At the PBEsol level, intermetallic TaRhCoPt [Pmmm] (uniaxial strain ∥ [001]: -0.5%) shows a longest distance from Ta to its first shell of neighbours of 2.713 Å and a mean transverse strain of 0.165 %.

According to DD-RSH-CAM, BaCa3Te4 (barium calcium telluride) [Cmmm] has a computed band gap of 2.5 eV.

According to HSE06, CsZn4N2As [P4/mmm] has a computed band gap of 0.3 eV.

According to MS2, Nb2SnSe6 (niobium tin selenide) [C2/m] has a density of states within about 0.2 eV of the Fermi level of 0.473 states/eV per atom.

At the r2SCAN+D3(BJ) level, ZrSn2S4Se2 [Cm] shows a computed band gap of 0.7 eV.

At the PET-OMat-S (machine-learned potential) level, TiPtSi (titanium platinum silicide) [Pnma] shows a formation energy of -1.0 eV per atom.

According to HSE06, intermetallic TiCo2Sn [P4/mmm] (-1% isotropic strain within the (001) plane) (remark: doubtful) has a density of states within about 0.2 eV of the Fermi level of 0.150 states/eV per atom, a spin polarisation near the Fermi level of 61.57 % and a largest spin moment on one atom of 1.516 μB. In experiments on unstrained TiCo2Sn (Fm-3m), the ordered moment is 1.03 μB (for Co, Moment per Co).

At the HSE06+D3(BJ) level, HfTiVTe6 (hafnium titanium vanadium telluride) [P3m1] (+1.6% biaxial strain in (0001), no Poisson relaxation) shows a largest spin moment on one atom of 1.906 μB.

At the HSE06 level, intermetallic V2PdNi3 [P4/mmm] shows a computed band gap of 0.0 eV.

According to revTPSS, SrGaBO4 [Pnma] (remark: doubtful: it includes the strain energy of another functional's geometry) has a formation energy of -2.5 eV per atom.

At the r2SCAN level, intermetallic MnGaSn [I4/mmm] (ferromagnetically ordered) (remark: doubtful) shows a volume of 19 Å³ per atom.

At the r2SCAN+SOC level, MgZnGe [P63/mmc] (remark: doubtful) shows a density of states within about 0.2 eV of the Fermi level of 0.108 states/eV per atom.

At the r2SCAN level, HfPtS4 (hafnium platinum sulfide) [I4_1md] shows a volume of 20 Å³ per atom.

According to SOGGA, La2LuScO6 (lanthanum lutetium scandium oxide) [P-6m2] has a volume of 19 Å³ per atom.

At the PET-OMAD-S (machine-learned potential) level, intermetallic YZnSn [P6_3/mmc] shows a volume of 22 Å³ per atom.

At the MACE-MPA-0 (machine-learned potential) level, SrAl2PtO6 [R-3] shows a volume of 13 Å³ per atom.